GaAuTe2 (I-42d, No. 122), on the lattice of AgGaTe2 by HISS -> calculated bandgap energy 0.52 eV
AgYTe2 (P-3m1, No. 164) by B3PW91 -> calculated bandgap energy 1.66 eV
In4AlNSb4 (R3m) by DFT (r2SCAN) -> calculated bandgap energy 0.00 eV
BaO2 (Cmcm, No. 63), -3.6% uniaxial strain along [010] by B3LYP (remark: doubtful: the k-points may have missed a band edge, or a crossing of bands) -> calculated bandgap energy 4.61 eV
Al3RhTa2 (P63/mmc, No. 194) by mBEEF -> calculated bandgap energy 0.00 eV
Zn3HgCdTe5 (R3m, No. 160) by TPSSh -> calculated bandgap energy 1.09 eV
BiSrNa (F-43m, No. 216) by DFT-LDA -> calculated bandgap energy 0.79 eV
AgLaO (P4/nmm, No. 129) by DFT (PBEsol) -> calculated bandgap energy 0.00 eV
NaAsS2 (R-3m, No. 166), on the lattice of NaAsSe2 by DFT-LDA -> calculated bandgap energy 0.79 eV [observed: unstrained NaAsS2 (P21/c): band gap = 2.23 eV]
AlGa3O4F4 (P3m1) by HSE06+D3(BJ) -> calculated bandgap energy 4.81 eV
AlGa2N2P (Imm2, No. 44), +0.8% biaxial strain in the (001) plane by DFT (r2SCAN) -> calculated bandgap energy 0.62 eV
Hg2SnTeSSe (P21, No. 4), at 1 GPa by SCAN+rVV10 (remark: doubtful: the gap is so narrow that the bands may be crossed or inverted) -> calculated bandgap energy 0.14 eV
YLuO3 (Pnma), +4.5% biaxial strain in the (001) plane by hybrid DFT (HSE06) -> calculated bandgap energy 5.67 eV
CdInSbSe (R3m) by HISS -> calculated bandgap energy 0.69 eV
TiSe2 (Pbcn, No. 60), -2.4% biaxial strain in the (001) plane, other dimensions held by DFT (PBEsol) -> calculated bandgap energy 0.00 eV [observed: unstrained TiSe2 (1T, normal state (1x1x1), P-3m1): band gap = 0.07 eV (300 K, earlier equilibrium experiments)]
Sn3Pb2BeTe6 (C2/m, No. 12) by DFT (r2SCAN) -> calculated bandgap energy 0.15 eV
B2NP (Pmn21) by evGW0@r2SCAN -> calculated bandgap energy 1.27 eV
AlCuBe2S4 (I-42m, No. 121) by M06-SX -> calculated bandgap energy 3.70 eV
Th2NAsO (P3m1), +1.5% biaxial strain in the (0001) plane, other dimensions held by hybrid DFT (HSE06) -> calculated bandgap energy 1.55 eV
TaV2Ge6 (C222), on the lattice of TaNb2Ge6 by PBEsol+DMFT -> calculated bandgap energy 0.00 eV
Na3AgBr3I (Pm-3m) by PBE0 -> calculated bandgap energy 3.48 eV
PtCo3Mo2 (P-6m2, No. 187) by HSE12 -> calculated bandgap energy 0.00 eV
Bi3Pb4Au4Sb (P-43m, No. 215) by hybrid DFT (HSE06) -> calculated bandgap energy 0.00 eV
InZrY (P63/mmc, No. 194), on the lattice of ScZrIn by DFT (r2SCAN) -> calculated bandgap energy 0.00 eV
Hf3TiZn4 (Im-3m) by PBEsol+SOC -> calculated bandgap energy 0.00 eV
SnThLi2Se4 (P2/m, No. 10) by DD-r2SCANH -> calculated bandgap energy 1.64 eV
Zn2Mg3Se5 (R-3m, No. 166) by MS0 -> calculated bandgap energy 0.92 eV
AlB2-type NbB2 (P6/mmm, No. 191), +3.6% shear strain between [11-20] and [0001] by hybrid DFT (HSE06) -> calculated bandgap energy 0.00 eV [observed: unstrained NbB2 (AlB2 type, P6/mmm): band gap = 0 eV (a metal, no gap)]
Ti3InC2 (P63/mmc) by hybrid DFT (HSE06) -> calculated bandgap energy 0.00 eV
Ga7InSe6S2 (P3m1, No. 156), at 2 GPa by rVV10 -> calculated bandgap energy 0.35 eV
K2NiF4-type ZrBa2O4, at 12 GPa by hybrid DFT (HSE06) -> calculated bandgap energy 4.64 eV
Pt2CuAl (P4mm) by hybrid DFT (HSE06) -> calculated bandgap energy 0.00 eV